Formula & Symmetry & Case & measured & Method & Volume per atom [A^3/atom] \\
\hline
Pb$_{2}$SnHfO$_{6}$ & P4/mmm & - & - & PBE & 14.2 \\
AlSb & - & uniaxial strain ∥ [110]: +1.6% & unstrained AlSb (F-43m): volume = 28.86 Å³/atom (diffraction) & PBE & 30.3 \\
CaHgF$_{3}$ & R3c & - & - & PET-MAD-S 1.6 (machine-learned potential) & 16.5 \\
RbScCuN$_{2}$ & P$\bar{4}$m2 & - & - & MACE-MPA-0 (machine-learned potential) & 19.3 \\
anatase-type ZrO$_{2}$ & - & - & ZrO2 (P21/c): volume = 11.72 Å³/atom (diffraction) & PET-MAD-S 1.6 (machine-learned potential) & 14.4 \\
paraguanajuatite (Bi$_{2}$Se$_{3}$) & - & ε$_{biax}$ = +1% in the (0001) plane & unstrained Bi2Se3 (R-3m): volume = 28.38 Å³/atom (diffraction) & PET-OMat-S+D3(BJ) (machine-learned potential) & 28.6 \\
layered LiCoO2 & R-3m & - & volume = 8.04 Å³/atom (298 K, diffraction) & PBE & 8.3 \\
SnGeO4 & Cmmm & +1.5% uniaxial strain along [010] & - & rigid-ion Morse (force field) & 10.8 \\
In4Ga4Se6TeS & Amm2 & - & - & PET-MAD-S 1.6 (machine-learned potential) & 26.5 \\
Co$_{2}$PtNiSi$_{4}$ & Pm & pressurized to 6 GPa & - & PBEsol & 12.1 \\
Er4Co3Ga8Sn8 & P4/mmm & - & - & PBE & 20.5 \\
AlGa$_{2}$P$_{3}$ & Imm2 & pressurized to 8 GPa & - & r2SCAN & 18.8 \\
MoN & P6$_{3}$mc & - & - & PBE & 12.0 \\
hexagonal GaP & - & - & GaP (F-43m): volume = 20.24 Å³/atom (diffraction) & PBE & 21.0 \\
ZrWN$_{2}$ & R$\bar{3}$m & - & - & r2SCAN & 11.0 \\
Cd3SnSe3Te & P3m1 & - & - & r2SCAN & 32.2 \\
cubic WO$_{3}$ & - & - & WO3 (P21/c): volume = 13.22 Å³/atom (diffraction) & r2SCAN & 13.7 \\
pyrite-type SnO$_{2}$ & Pa$\bar{3}$ & pressurized to 8 GPa & SnO2 (P42/mnm) at ambient pressure: volume = 11.97 Å³/atom (diffraction) & rigid-ion Morse (force field) & 10.8 \\
HfTi$_{3}$Si$_{4}$ & Pmmm & - & - & r2SCAN & 15.2 \\
ZrSi$_{5}$N$_{8}$ & I$\bar{4}$ & - & - & PBE & 10.7 \\
BaSnZr$_{2}$O$_{6}$ & P4/mmm & pressurized to 2 GPa & - & PBEsol & 14.2 \\
KLaTi$_{2}$O$_{6}$ & P4/mmm & ε$_{biax}$ = -2.4% in the (001) plane & - & PET-OMat-S+D3(BJ) (machine-learned potential) & 11.6 \\
FeTeSe & Pmn2$_{1}$ & ε$_{biax}$ = -1% in the (001) plane & - & PBE & 18.6 \\
Ca$_{3}$GeS & Imma & uniaxial strain ∥ [010]: -3% & - & r2SCAN & 27.9 \\